DFT results

Calculations on PbCaV2O6 (P4/mmm, tetragonal) with DFT-PBEsol (remark: doubtful) yield a net magnetic moment μ of 0.07 Bohr magnetons per atom.

With PET-OMat-S (machine-learned potential), we obtain for nitratine (NaNO3) (R-3c) (at 8 GPa) a minimum optical phonon frequency ω_min at the Γ point (imaginary modes negative) of 28.22 cm^-1.

Measurements on InGaO3 (β-Ga2O3 type, C2/m) find a band gap of 3.3 eV (approximate). Calculations on InGaO3 (Cm, monoclinic) with PBE0@PBE yield a calculated minimum direct band gap of 3.325 eV.

With DFT-PBEsol, we obtain for Ge3Si3N8 (Pm, monoclinic) (uniaxial [001] strain of -3%, laterally clamped) a hole effective mass (harmonic mean over directions) of 1.281 mₑ and a uniaxial stress (tension positive) of -10.04 GPa.

In the lab, AlN (F-43m) shows a highest zone-centre phonon of 646 cm⁻¹ (film, infrared spectroscopic ellipsometry). With DFT-PBEsol, we obtain for wurtzite AlN (P63mc) (+1% biaxial strain in the (0001) plane) (remark: without LO-TO splitting) a highest-frequency Γ mode without LO–TO splitting of 707 cm^-1.

With rev-vdW-DF2, we obtain for HfTe2 (P-3m1, trigonal) a density of states N(E) averaged over approximately EF ± 0.2 eV of 0.247 states/eV per atom and an average Fermi velocity of 4.146 10⁵ m/s.

Experimentally, SrCuO2 (Cmcm) has an optical gap of 1.42 eV (roughly, for light polarised along the Cu–O chains, at 300 K, by optical absorption and photoreflectance, on a single crystal). With DFT-PBEsol, we obtain for orthorhombic SrCuO2 a calculated band gap of 0.00 eV.

Calculations on CrMn3Te4 (C2/m, monoclinic) with MACE-MPA-0 (machine-learned potential) yield a formation enthalpy of -0.13 eV atom⁻¹.

In experiments on unstrained NiAl (Pm-3m), the volume is 11.96 Å³/atom (diffraction). Calculations on B2 NiAl (Pm-3m) (+1% biaxial strain in the (001) plane) with DFT-PBEsol yield a volume of 11.8 Å³ per atom.

Calculations on perovskite KNiF3 (Pm-3m) (-0.8% biaxial strain in the (001) plane) with DFT-PBEsol (remark: doubtful) yield a minimum optical phonon frequency ω_min at the Γ point (imaginary modes negative) of 142.4 cm^-1.

Calculations on KCu2BN2 (I4/mmm, tetragonal) with PET-OMat-S (machine-learned potential) (remark: without LO-TO splitting) yield a highest-frequency Γ mode without LO–TO splitting of 1597 cm^-1.

Calculations on TiSn3S7Se (P3m1, trigonal) (-0.8% [1-100] uniaxial strain) with PBE+D3(BJ) yield a length of lattice vector a of 3.598 angstrom, a cell parameter along the c axis of 23.39 angstrom, a volumetric mass density of 4.459 g/cm^3, a ⟨dNN⟩ of 2.536 angstrom, a smallest first-neighbour distance of sulfur of 2.422 angstrom and a longest S–neighbour distance in the first coordination sphere of 2.570 angstrom.

With DFT (LDA), we obtain for BiSbS3 (Cm, monoclinic) (remark: doubtful: it includes the strain energy of another functional's geometry) a formation enthalpy of -0.36 eV atom⁻¹.

Calculations on ScInN2 (R-3m, rhombohedral) (at p = 12 GPa) with DFT-PBEsol yield a length of lattice vector a of 3.195 angstrom, a cell parameter along the c axis of 15.25 angstrom, a volumetric mass density of 6.941 g/cm^3 and a ⟨dNN⟩ of 2.221 angstrom.

With DFT-PBE, we obtain for Pt2Pd2GeSi3 (Pm) (on the lattice of Pt2Ni2GeSi3) a density of states N(E) averaged over approximately EF ± 0.2 eV of 0.249 states/eV per atom.

Calculations on RbP2BiSe6 (P21) with PET-OMat-S (machine-learned potential) yield a formation enthalpy of -0.41 eV atom⁻¹.

Calculations on ilmenite-type MgSnO3 (R-3) (at 3 GPa) with DFT-PBE yield a volume of 11.5 Å³ per atom.

As measured, ScF3 (Pm-3m) at ambient pressure has a volume of 16.15 Å³/atom (300 K, diffraction). With DFT (LDA), we obtain for ScF3 (P-3m1, trigonal) (at p = 12 GPa) a volume of 10.4 Å³ per atom.

With DFT-PBE, we obtain for Mn3PtNi8 (P4/mmm, tetragonal) ((001) in-plane biaxial strain of +3.6%, no out-of-plane cell relaxation) a ⟨dNN⟩ of 2.583 angstrom, a smallest first-neighbour distance of nickel of 2.568 angstrom and a longest Ni–neighbour distance in the first coordination sphere of 2.665 angstrom.

With rev-vdW-DF2, we obtain for WPtSe4 (Pmn21) a density of states N(E) averaged over approximately EF ± 0.4 eV of 0.551 states/eV per atom.

Calculations on zincite (ZnO) (-1.2% [0001] uniaxial strain) with DFT-PBE yield an energy relative to the unstrained structure of 0.814 meV atom⁻¹ and a uniaxial stress (tension positive) of -1.613 GPa.

With GW (G₀W₀@PBEsol), we obtain for GeSnO4 (Cmmm, orthorhombic) a calculated minimum direct band gap of 2.125 eV.

Calculations on CdMnSiO5 (C2/c, monoclinic) with PBE+U yield a largest single-site spin moment (m_max) of 3.130 μB.

With DFT-PBE, we obtain for CaFe2S4 (I41/amd) (at 6 GPa) a net magnetic moment μ of 0.00 Bohr magnetons per atom.